DFT results

We ran hybrid DFT (HSE06) on Ga3AlN4 in I-42m and found that its theoretical width of the largest electronic gap close to E_F is 3.648 eV and its theoretical gap between the highest occupied and lowest unoccupied levels is 3.648 eV. Experiment gives Ga3AlN4 (alloy, P63mc) a band gap of 3.95 eV (film, 106 nm, 300 K, spectroscopic ellipsometry).

When an iron dopant on a tin site in triclinic SnAg2BaSe3Te in P1 (site fraction 1/4) is calculated with HISS (remark: doubtful: the run may have ended in a false, metastable or unconverged electronic or spin state), the theoretical width of the largest electronic gap close to E_F is 0.895 eV, the total spin magnetic moment of the cell is 4 μB and the highest spin magnetic moment among all atomic sites is 3.525 μB.

We ran hybrid DFT (HSE06) on tetragonal Zn2MgSSe2 in I-4m2 and found that its theoretical width of the largest electronic gap close to E_F is 2.958 eV and its theoretical gap between the highest occupied and lowest unoccupied levels is 2.958 eV.

We ran DFT (PBEsol) on a neutral vacancy on the aluminum sublattice in tetragonal Al2GaIn2N5 in I-4m2 (cell size N_atoms = 50) (remark: doubtful) and found that its theoretical width of the largest electronic gap close to E_F is 0.531 eV.

When an indium dopant on a zinc site (site 1 of 3) in rhombohedral Zn3Cd5Se6Te2 in R3m (site fraction 1/9) is calculated with HISS (remark: doubtful), the theoretical width of the largest electronic gap close to E_F is 0.392 eV, the total spin magnetic moment of the cell is 0.500 μB and the highest spin magnetic moment among all atomic sites is 0.135 μB.

When a platinum dopant on a tantalum site in M-gadolinium orthotantalate (site fraction 1/4) is calculated with DFT (r2SCAN), the theoretical width of the largest electronic gap close to E_F is 1.723 eV and the theoretical gap between the highest occupied and lowest unoccupied levels is 0.508 eV.

When Re substituting for W in WO3 in P-421m (1 in 8) is calculated with hybrid DFT (HSE06), the theoretical width of the largest electronic gap close to E_F is 1.702 eV and the theoretical gap between the highest occupied and lowest unoccupied levels is 0.000 eV. In the lab, undoped WO3 (P21/c) shows a band gap of 2.7 eV (indirect).

We ran Hartree-Fock on a germanium dopant on an aluminum site (site 1 of 2) in rhombohedral Al2InP3 in R3 (site fraction 1/16) (remark: doubtful) and found that its theoretical width of the largest electronic gap close to E_F is 5.246 eV and its theoretical gap between the highest occupied and lowest unoccupied levels is 5.246 eV.

We ran DFT-LDA on trigonal Zn3Se2Te in P3m1 and found that its theoretical width of the largest electronic gap close to E_F is 0.252 eV and its theoretical gap between the highest occupied and lowest unoccupied levels is 0.252 eV.

We ran hybrid DFT (HSE06) on a lead dopant on a silver site in orthorhombic Ag2MgGeS4 in Pmn21 (doped with 25% lead) and found that its theoretical width of the largest electronic gap close to E_F is 1.432 eV and its theoretical gap between the highest occupied and lowest unoccupied levels is 0.000 eV.

When a sulfur dopant on an oxygen site (4-fold site) in monoclinic mercuric tungstate in C2/c (site fraction 1/16) is calculated with hybrid DFT (HSE06), the theoretical width of the largest electronic gap close to E_F is 3.252 eV and the theoretical gap between the highest occupied and lowest unoccupied levels is 3.252 eV.

We ran r²SCAN+rVV10 on a bismuth dopant on a calcium site in monoclinic MnCaF5 in C2/c (site fraction 1/4) (remark: not the ground state) and found that its theoretical width of the largest electronic gap close to E_F is 1.623 eV and its theoretical gap between the highest occupied and lowest unoccupied levels is 0.000 eV.

When monoclinic AsS2 in P21 is calculated with mTASK, the theoretical width of the largest electronic gap close to E_F is 2.325 eV and the theoretical gap between the highest occupied and lowest unoccupied levels is 2.325 eV.

When a bismuth dopant on a selenium site in orthorhombic Ag2BaGeSe4 in I222 (site fraction 1/16) is calculated with TASK, the theoretical width of the largest electronic gap close to E_F is 0.783 eV and the theoretical gap between the highest occupied and lowest unoccupied levels is 0.000 eV. When undoped Ag2BaGeSe4 (I222) is measured, the band gap is 1.57 eV (298 K, diffuse reflectance).

We ran PBE0 on In2NP in P3m1 (remark: doubtful) and found that its theoretical width of the largest electronic gap close to E_F is 0.455 eV and its theoretical gap between the highest occupied and lowest unoccupied levels is 0.455 eV.

We ran r²SCAN+rVV10 on Al substituting for In (site 2 of 2) in gamma-InSe in R3m (7.14% Al) and found that its theoretical width of the largest electronic gap close to E_F is 0.948 eV and its theoretical gap between the highest occupied and lowest unoccupied levels is 0.948 eV. Measurements on undoped InSe (rhombohedral, R3m) find a band gap of 1.32 eV (indirect).

When an yttrium dopant on a lanthanum site in a sheet of LaFI2 (site fraction 1/9) is calculated with hybrid DFT (HSE06), the theoretical width of the largest electronic gap close to E_F is 3.839 eV and the theoretical gap between the highest occupied and lowest unoccupied levels is 3.839 eV.

When rhombohedral NbRb3Se3Te in R3m is calculated with MS2, the theoretical width of the largest electronic gap close to E_F is 2.033 eV and the theoretical gap between the highest occupied and lowest unoccupied levels is 2.033 eV.

We ran hybrid DFT (HSE06) on orthorhombic ZnCa2BaSe4 in Cmcm and found that its theoretical width of the largest electronic gap close to E_F is 2.630 eV and its theoretical gap between the highest occupied and lowest unoccupied levels is 2.630 eV.

We ran HISS on a neutral Mo vacancy in a sheet of CoTeMoO6 (36-atom cell) (remark: not the ground state) and found that its theoretical width of the largest electronic gap close to E_F is 3.910 eV, its theoretical gap between the highest occupied and lowest unoccupied levels is 3.910 eV, its total spin magnetic moment of the cell is 14 μB and its highest spin magnetic moment among all atomic sites is 2.740 μB.

When trigonal Mo2Se3Te in P3m1 is calculated with rev-vdW-DF2, the theoretical width of the largest electronic gap close to E_F is 0.656 eV and the theoretical gap between the highest occupied and lowest unoccupied levels is 0.656 eV. Measurements on Mo2Se3Te (alloy, P63/mmc) find an optical gap of 1.42 eV (1 layer, photoluminescence peak).

When a neutral vacancy on the mercury sublattice (site 2 of 5) in triclinic ZnHg5SeTe5 in P1 (cell size N_atoms = 36) is calculated with hybrid DFT (HSE06), the theoretical width of the largest electronic gap close to E_F is 0.316 eV and the theoretical gap between the highest occupied and lowest unoccupied levels is 0.000 eV.

We ran DD-RSH-CAM on a calcium dopant on an indium site in rhombohedral indium gallium zinc oxide in R3m (site fraction 1/4) and found that its theoretical width of the largest electronic gap close to E_F is 3.403 eV, its theoretical gap between the highest occupied and lowest unoccupied levels is 0.000 eV, its total spin magnetic moment of the cell is 1 μB and its highest spin magnetic moment among all atomic sites is 0.123 μB. Experimentally, undoped InGaZnO4 (R-3m) has a band gap of 3.27 eV (powder, optical gap).

When a zinc dopant on an indium site (site 1 of 3) in triclinic AlIn3Cu4Se8 in P1 (site fraction 1/6) is calculated with DFT (r2SCAN), the theoretical width of the largest electronic gap close to E_F is 0.517 eV and the theoretical gap between the highest occupied and lowest unoccupied levels is 0.000 eV. In experiments on CuIn0.75Al0.25Se2 (alloy, I-42d), the band gap is 1.25 eV (film, long-wavelength edge of solar-cell quantum efficiency).

We ran M06-HF on monoclinic Zn2Sn3CdO6 in Cm and found that its theoretical width of the largest electronic gap close to E_F is 8.101 eV and its theoretical gap between the highest occupied and lowest unoccupied levels is 8.101 eV.

When an oxygen dopant on a nitrogen site (next to 2 Ga and 2 In) in orthorhombic Ga3InN4 in Pmm2 (site fraction 1/16) is calculated with DFT (PBEsol), the theoretical width of the largest electronic gap close to E_F is 0.751 eV and the theoretical gap between the highest occupied and lowest unoccupied levels is 0.000 eV. Measurements on Ga3InN4 (alloy, P63mc) find a band gap of 2.55 eV (film, 105 nm, 295 K, optical transmission).

When a gadolinium dopant on a strontium site in K2NiF4-type distrontium titanate (site fraction 1/10) is calculated with hybrid DFT (HSE06), the theoretical width of the largest electronic gap close to E_F is 3.297 eV and the theoretical gap between the highest occupied and lowest unoccupied levels is 0.000 eV. In experiments on undoped Sr2TiO4 (I4/mmm), the band gap is 3.5 eV (powder, UV-Vis against BaSO4).

We ran hybrid DFT (HSE06) on majindeite (Mo3Mg2O8) (remark: doubtful: a label or description may not fit the structure that was computed) and found that its theoretical width of the largest electronic gap close to E_F is 1.900 eV and its theoretical gap between the highest occupied and lowest unoccupied levels is 1.900 eV.

We ran hybrid DFT (HSE06) on Sc2GaAlN4 in C2/m and found that its theoretical width of the largest electronic gap close to E_F is 2.296 eV and its theoretical gap between the highest occupied and lowest unoccupied levels is 2.296 eV.

When a neutral native tellurium interstitial in monoclinic Zn7MgSeTe7 in Cm (cell size N_atoms = 32) is calculated with hybrid DFT (HSE06), the theoretical width of the largest electronic gap close to E_F is 1.497 eV and the theoretical gap between the highest occupied and lowest unoccupied levels is 1.497 eV.

When a neutral vacancy on the oxygen sublattice (site 2 of 3) in rhombohedral Zn6MgO7 in R3 (cell size N_atoms = 28) is calculated with hybrid DFT (HSE06), the theoretical width of the largest electronic gap close to E_F is 3.096 eV and the theoretical gap between the highest occupied and lowest unoccupied levels is 3.096 eV.

When In3Ga3Al2P8 in P-4 is calculated with DD-RSH-CAM, the theoretical width of the largest electronic gap close to E_F is 2.379 eV and the theoretical gap between the highest occupied and lowest unoccupied levels is 2.379 eV.